When Ga2AlAs3 in Imm2 is calculated with DFT (PBEsol), the calculated Eg is 0.93 eV.
We ran HSE06@PBE on AuRbSe in #63 (+2.4% biaxial strain parallel to (100)) and found that its calculated Eg is 2.58 eV.
When a freestanding sheet of S5SeSn4Te2 is calculated with DFT (r2SCAN), the calculated Eg is 0.00 eV.
When CdO8W2Zn in #3 (under uniaxial strain of +0.8% in the [001] direction) is calculated with DFT (PBE), the calculated Eg is 2.93 eV.
We ran DFT (PBEsol) on BaO6Ru2Sr in #225 (at a pressure of 2 GPa) and found that its calculated Eg is 0.00 eV.
We ran DFT (PBEsol) on MgZn5O6 in R3 (-1.5% biaxial strain in the (10-10) plane) and found that its calculated Eg is 1.09 eV.
When Sr2ZrHfO6 in P4/mcc is calculated with DFT (PBEsol), the calculated Eg is 3.86 eV.
When Bi2KLiO6 in #155 (at a pressure of 9 GPa) is calculated with PBE0@PBE, the calculated Eg is 1.85 eV.
When GeHf2N4 in Pm is calculated with DFT (PBE), the calculated Eg is 1.49 eV.
We ran PBEsol+SOC on a freestanding sheet of ordered Cd0.5Zn0.5Cl2 (biaxial in-plane strain ε = +0.5%) and found that its calculated Eg is 3.92 eV.
We ran DFT-LDA on YCd2 in P6/mmm (+4.5% biaxial strain in the (11-20) plane) and found that its calculated Eg is 0.00 eV.
We ran GW (G₀W₀@PBE) on LuO3Sc in #156 (+1.6% biaxial strain parallel to (0001)) (remark: doubtful) and found that its calculated Eg is 4.39 eV.
In the lab, unstrained Si (4H, P63/mmc) shows an optical gap of 1.2 eV (single crystal). We ran hybrid DFT (HSE06) on hexagonal diamond elemental silicon in #194 (+1.5% biaxial strain parallel to (0001)) and found that its calculated Eg is 0.98 eV.
When AlGaO3 (alloy, R-3c) is measured, the band gap is 6.45 eV (film, XPS energy-loss onset). We ran DFT (PBE) on AlGaO3 in #161 (under uniaxial strain of -3% in the [0001] direction) and found that its calculated Eg is 3.71 eV.
We ran DFT (PBE) on elpasolite Cl6Cs2LiLu and found that its calculated Eg is 5.39 eV.
When a freestanding sheet of CrGeTe3 (biaxial in-plane strain ε = +3.6%) is calculated with hybrid DFT (HSE06) (remark: doubtful: the step to a band edge, which was taken from another method's bands, may not hold here), the calculated Eg is 1.32 eV.
We ran DFT (r2SCAN) on ordered Ge0.5Si0.5O2 in #20 (under uniaxial strain of -1% in the [001] direction) and found that its calculated Eg is 4.86 eV.
We ran DFT (PBEsol) on LaIrIn5 in P4/mmm (+0.8% biaxial strain in the (001) plane) and found that its calculated Eg is 0.00 eV.
We ran HSE06@PBE on AuC2N2Na in #148 and found that its calculated Eg is 2.10 eV.
We ran DFT-LDA on GeNiPtSi in #4 (under uniaxial strain of -1.5% in the [100] direction) and found that its calculated Eg is 0.00 eV.
We ran mBJ on HNaO6V2 in #146 and found that its calculated Eg is 3.12 eV.
As measured, BaZrO3 (Pm-3m) has a band gap of 5.3 eV (cubic perovskite). We ran DFT (PBE) on cubic BaZrO3 in Pm-3m and found that its calculated Eg is 3.17 eV.
Experimentally, unstrained ZnS (2H, P63mc) has a band gap of 3.91 eV (2 K, gap at Gamma). We ran HSE06@PBE on wurtzite ZnS in P63mc (+0.8% uniaxial strain along [11-20]) and found that its calculated Eg is 3.43 eV.
When perovskite-type rubidium niobate in #38 (under uniaxial strain of +1.2% in the [001] direction) is calculated with PBE0, the calculated Eg is 4.37 eV.
When unstrained RuO2 (rutile, P42/mnm) is measured, the band gap is 0 eV (metallic, no gap). When ruthenia in #136 (under uniaxial strain of -0.5% in the [001] direction) is calculated with DFT (PBE), the calculated Eg is 0.00 eV.
We ran HSE06@PBE on ordered Ge0.5Si2.5N4 in #6 (+2.4% biaxial strain parallel to (010)) and found that its calculated Eg is 5.29 eV.
When MoSi3C4 in P3m1 is calculated with SCAN, the calculated Eg is 0.00 eV.
Experiment gives PbSnS2 (Pnma) an optical gap of 1.05 eV. When PbSnS2 in R3m is calculated with DFT-LDA, the calculated Eg is 0.65 eV.
When AlAs4In4P in #8 (-2% biaxial strain parallel to (010)) is calculated with DFT (r2SCAN), the calculated Eg is 0.77 eV.
We ran PBE+D3(BJ) on Mo2Se8TaW in #25 (+2% biaxial strain parallel to (010)) and found that its calculated Eg is 0.00 eV.
When HgS2Se2Zn3 in #38 (+2% biaxial strain parallel to (010)) is calculated with PBE0@PBE, the calculated Eg is 2.35 eV.
When zirconium orthogermanate in #31 is calculated with HSE06@PBE, the calculated Eg is 3.49 eV.